Calculated properties

With PBE+D3(BJ), we obtain for ZrMo2ReS8 in P3m1, trigonal (under biaxial strain of -1.2% in the (0001) plane) an energy relative to the unstrained cell of 4.444 meV/atom and a mean in-plane stress, positive in tension of -2.704 GPa.
With GW (G₀W₀@PBE), we obtain for cubic Li3Bi a theoretical band gap of 0.87 eV. In the lab, Li3Bi (Fm-3m) shows a band gap of 0.7 eV (thermal gap).
Calculations on Pt3Cu2Hg3 in P4mm, tetragonal (under biaxial strain of -0.5% in the (001) plane) with PET-MAD-S 1.6 (machine-learned potential) yield a volume of 16.7 Å³ per atom.
Calculations on GeMoSi in P-62m, hexagonal (at p = 3 GPa) with DFT (PBEsol) yield a volume of 14.7 Å³ per atom.
Calculations on CaZn2P2 in P-3m1, trigonal (under biaxial strain of -2% in the (0001) plane) with DFT (PBEsol) yield a theoretical smallest direct gap of 1.313 eV.
Calculations on orthorhombic tridymite (SiO2) in C2221, orthorhombic (under biaxial strain of -0.75% in the (001) plane) with MACE-MPA-0 (machine-learned potential) yield an energy relative to the unstrained cell of 0.357 meV/atom and a mean in-plane stress, positive in tension of -0.496 GPa.
With DFT (PBEsol), we obtain for anti-CdCl2-type Cs2O in R-3m, rhombohedral (under biaxial strain of -2.4% in the (0001) plane) a lattice constant a of 4.026 Å, a lattice constant c of 21.16 Å, a density of 4.727 g/cm³, a mean distance to the nearest neighbour of 2.795 Å, a shortest distance from Cs to its first shell of neighbours of 2.795 Å and a longest distance from Cs to its first shell of neighbours of 2.795 Å. Experimentally, unstrained Cs2O (R-3m) has a = 4.256, c = 18.99 Å (X-ray powder diffraction). Experimentally, unstrained Cs2O (hexagonal, R-3m) has a density of 4.65 g/cm³ (298 K).
With PW91, we obtain for Hf3TiO8 in Amm2 a theoretical band gap of 2.77 eV.